Computed values

NiPt in #187 by PBEsol → a-axis lattice constant 2.685 Å, length of lattice vector c 4.184 Å, crystallographic density Dx 16.14 g/cc, average nearest-neighbor distance ⟨dNN⟩ 2.603 Å
rock-salt GeSe in Fm-3m, at 4 GPa by PBEsol → average volume per atom 20.3 Å³/atom [observed: GeSe (Pnma) at ambient pressure: volume 22.91 Å³/atom (diffraction)]
cubic zirconia by WC → electron band mass 0.78 mₑ
K2TaAsO6 in #225 by PET-OMAD-S (machine-learned potential) → bulk elastic modulus 185 GPa
NaNiO2 (sodium nickel oxide) in #63, moments aligned ferromagnetically by PBEsol → maximum local spin moment 0.703 Bohr magnetons [observed: NaNiO2 (monoclinic Jahn-Teller distorted layered structure, C2/m): ordered moment 1 μB (powder, for Ni, neutron diffraction)]
PbAl2TiO6 in #44 by PBE → crystallographic density Dx 6.330 g/cc, average nearest-neighbor distance ⟨dNN⟩ 1.939 Å, a-axis lattice constant 5.508 Å, b lattice parameter 7.456 Å, length of lattice vector c 5.175 Å, average of the 5 shortest interatomic distances from the Ti site 1.994 Å
ordered K0.5Rb0.5AlGeO4 in #143, +3% isotropic strain within the (0001) plane by SevenNet-0 (machine-learned potential) → average volume per atom 17.2 Å³/atom
SrLa2Cu2O6 in I4/mmm by SevenNet-0 (machine-learned potential) → average volume per atom 13.6 Å³/atom
Sr3CoIrO6 in #167 by PBEsol → total magnetic moment per atom 0.36 μ_B/atom
Ba2OsCdC6 in #225 by MACE-MPA-0 (machine-learned potential) → lowest optical-branch frequency at the BZ center (negative for an imaginary mode) -214.0 1/cm
PdNi3Ge4 in #6, pressure: 10 GPa by PBEsol → average volume per atom 13.0 Å³/atom
3R-molybdenum disulfide, +0.75% isotropic strain within the (0001) plane by GW (G₀W₀@PBE) → calculated bandgap 1.11 eV
AlB5N6 in #187, pressure: 2 GPa by LDA → average volume per atom 9.1 Å³/atom
InVO4 (indium vanadate) in #65 by PBEsol0 → calculated smallest direct gap 2.725 eV
LiMn2N2F2 in #8, +0.5% isotropic strain within the (001) plane by PBE (remark: not the ground state) → a-axis lattice constant 9.841 Å, b lattice parameter 6.214 Å, length of lattice vector c 6.603 Å, crystallographic density Dx 3.703 g/cc, average nearest-neighbor distance ⟨dNN⟩ 1.885 Å, distance from nitrogen to the closest atom in its first coordination shell 1.787 Å
Al3GaSb4 in P-43m, +2% biaxial strain in the (001) plane, other dimensions held by mBJ → calculated bandgap 0.92 eV
TiSn3O8 in #121 by LAK → electron band mass 0.38 mₑ
ordered SnS1.75Se0.25 in #156 by LDA → hole eff. mass (directional harmonic avg.) 0.564 mₑ
SnPt2S6 in P-31m, -1% biaxial strain in the (0001) plane by PBE+D3(BJ) → hole eff. mass (directional harmonic avg.) 0.795 mₑ, E(ε) − E(0) 2.365 meV atom⁻¹, ⟨σ∥⟩ (tension positive) -1.852 GPa
Sr2ZnS3 in #62, -1.2% isotropic strain within the (001) plane by PET-OMAD-S (machine-learned potential) → E(ε) − E(0) 2.159 meV atom⁻¹, ⟨σ∥⟩ (tension positive) -1.296 GPa
CaCeCo2O6 in #155, pressure: 2 GPa by PBEsol → a-axis lattice constant 5.318 Å, length of lattice vector c 12.31 Å, crystallographic density Dx 6.511 g/cc, average nearest-neighbor distance ⟨dNN⟩ 1.962 Å, average of the 6 shortest interatomic distances from the Co site 1.895 Å
InAlSb2 in P3m1, +1% biaxial strain in the (0001) plane, other dimensions held by RPBE → E(ε) − E(0) 2.021 meV atom⁻¹, ⟨σ∥⟩ (tension positive) 0.903 GPa
TiTa3NbC5 in #160, ε_[0001] = -2%, uniaxial by PET-OMat-S (machine-learned potential) → average volume per atom 11.0 Å³/atom
ordered Al0.5In0.5GaS3 in #146, strained +5.4% in shear between [0001] and [1-100] by PBEsol → electron band mass 0.12 mₑ
PtPdCo2Si4 in #6 by PET-OMat-S (machine-learned potential) → lowest optical-branch frequency at the BZ center (negative for an imaginary mode) 101.8 1/cm
CdHgZnSe3 in Imm2 by PW91 (remark: doubtful: the gap is so narrow that the bands may be inverted) → hole eff. mass (directional harmonic avg.) 0.071 mₑ
In2Y3Al3N8 in #6 by PET-OMat-S (machine-learned potential) → lowest optical-branch frequency at the BZ center (negative for an imaginary mode) 82.84 1/cm
PTaO4 in #63 by PBE → calculated bandgap 0.00 eV
In2BSb3 in #164 by vdW-DF-C09 → DOS near EF (about ±0.2 eV) 0.431 states/eV per atom
AlBN2 in P-6m2 by rev-vdW-DF2 → formation enthalpy -0.55 eV/atom
ordered In0.5Ga0.5S0.25Se0.75 in #156 by PBE+D3(BJ) → hole eff. mass (directional harmonic avg.) 0.195 mₑ
SnGa7 in #146 by PBE → formation enthalpy 0.04 eV/atom